Calculated properties

Calculations on Cu3Au-type VIr₃ with r2SCAN (remark: without LO-TO splitting) yield a top zone-centre optical mode of 185 cm⁻¹.
With HSE06, we obtain for Ta₄GeSn₃ (P4̄3m, No. 215) (remark: without LO-TO splitting) a top zone-centre optical mode of 242 cm⁻¹.
With EAM (force field), we obtain for MoPd₃ (Pmmn, No. 59) (remark: without LO-TO splitting) a top zone-centre optical mode of 194 cm⁻¹.
With HISS, we obtain for hexagonal gallium(III) nitride (+6.75% shear strain between [1-100] and [11-20]) (remark: without LO-TO splitting) a top zone-centre optical mode of 744 cm⁻¹. In experiments on unstrained GaN (P63mc), the highest zone-centre phonon is 692 cm⁻¹ (300 K, inelastic x-ray scattering).
Calculations on YSi2TaO8 (I-4m2) with PBEsol (remark: without LO-TO splitting) yield a top zone-centre optical mode of 1046 cm⁻¹.
Calculations on AuInO₂ (R3̄m, No. 166) with HSE06 (remark: without LO-TO splitting) yield a top zone-centre optical mode of 654 cm⁻¹.
With PBEsol, we obtain for Cd₂GaBiO₆ (R3, No. 146) (remark: without LO-TO splitting) a top zone-centre optical mode of 609 cm⁻¹.
With r2SCAN, we obtain for Sn₅Ge₂Si₃ (Imm2, No. 44) (remark: without LO-TO splitting) a top zone-centre optical mode of 399 cm⁻¹.
Calculations on Cd₆HgTe₇ (R3m, No. 160) with PET-OMat-S (machine-learned potential) (remark: without LO-TO splitting) yield a top zone-centre optical mode of 146 cm⁻¹.
Calculations on CsNa₂I₃ (P3̄m1, No. 164) with HSE06 (remark: without LO-TO splitting) yield a top zone-centre optical mode of 151 cm⁻¹.
With PBEsol, we obtain for Nb₅Hf (C2/m, No. 12) (-1% uniaxial strain along [100]) (remark: without LO-TO splitting) a top zone-centre optical mode of 198 cm⁻¹.
Calculations on Cu₂Au₂Ag (C2/c, No. 15) (-0.75% biaxial strain in the (001) plane) with PBEsol (remark: without LO-TO splitting) yield a top zone-centre optical mode of 212 cm⁻¹.
Calculations on GaAl₆As₇ (R3m, No. 160) with PBEsol (remark: without LO-TO splitting) yield a top zone-centre optical mode of 384 cm⁻¹.
With PBEsol, we obtain for InGaSbAs (P4/nmm, No. 129) (remark: without LO-TO splitting) a top zone-centre optical mode of 167 cm⁻¹.
Calculations on B7N6As (R3m) with PBEsol (remark: without LO-TO splitting) yield a top zone-centre optical mode of 1255 cm⁻¹.
With PBEsol, we obtain for Ca3Ga2P4 (C2/c) (remark: without LO-TO splitting) a top zone-centre optical mode of 374 cm⁻¹.